Simulation summary

[HSE06@PBE] PbCd2S3 (Cc), -3.6% uniaxial strain along [010], other dimensions held: computed minimum direct energy gap = 2.626 eV
[DFT (PBE)] zinc-blende ZnTe: lattice parameter along the a axis = 6.180 Å, D_calc = 5.431 g cm⁻³, nearest-neighbor distance averaged over all atoms = 2.676 Å, smallest first-neighbour distance of tellurium = 2.676 Å, maximum first-shell bond length around tellurium = 2.676 Å [experimental value: a = 6.101 Å (powder, X-ray diffraction), density = 5.7 g/cm³ (300 K)]
[DFT (PBEsol)] FeNi2 (I4/mmm): net magnetic moment μ = 1.3 μ_B/atom [experimental value: FeNi2 (alloy, Fm-3m): saturation moment per atom = 1.444 μB (2 K, SQUID)]
[DFT (PBEsol)] wurtzite beryllium sulfide: static dielectric constant κ = 7
[hybrid DFT (HSE06)] CdMnSeTe (Cm), under uniaxial strain of +0.75% in the [100] direction: largest local spin magnetic moment μ_spin = 4.290 Bohr magnetons
[DFT (LDA)] lead selenite (P21/m), biaxial ε_∥ = +1.6%, (001) plane: atomic volume = 15 Å^3/atom [experimental value: unstrained PbSeO3 (P21/m): volume = 15.93 Å³/atom (diffraction)]
[r2SCAN+rVV10] alpha-tin monoxide (P4/nmm), biaxial ε_∥ = +1.6%, (001) plane: computed minimum direct energy gap = 2.136 eV [experimental value: unstrained SnO (P4/nmm): smallest direct gap = 2.27 eV]
[TPSS] ScInAl2O6 (R3) (remark: doubtful: it includes the strain energy of another functional's geometry): enthalpy of formation = -2.8 eV/atom
[MACE-MPA-0 (machine-learned potential)] Sn2CSi5 (Cm) (remark: without LO-TO splitting): ω_max(Γ) = 538 cm-1
[DFT (LDA)] iron phosphorus trisulfide (C2/m), +2.25% biaxial (001) strain at constant perpendicular cell length: net magnetic moment μ = 0.8 μ_B/atom
[SevenNet-0 (machine-learned potential)] Mg2HfSnO6 (P4/mmm): atomic volume = 13 Å^3/atom
[DFT (PBE)] Al2SeS, sheet (remark: doubtful): EA = 3.8 eV
[DFT (LDA)] stannite copper cadmium germanium selenide, biaxial ε_∥ = -3.6%, (001) plane: strain-induced change in total energy = 14.91 meV/atom, mean in-plane normal stress in the tension-positive convention = -3.067 GPa
[PET-OMat-S (machine-learned potential)] ZrVMnOs (F-43m): bulk elastic modulus = 207 GPa
[DFT (PBE)] Li2Hf2O5 (P4/mmm): computed band gap E_g = 1.8 eV
[DFT (PBE)] In4GaAl2P7 (R3m), under uniaxial strain of +3% in the [11-20] direction: conduction-band effective mass = 0.10 m₀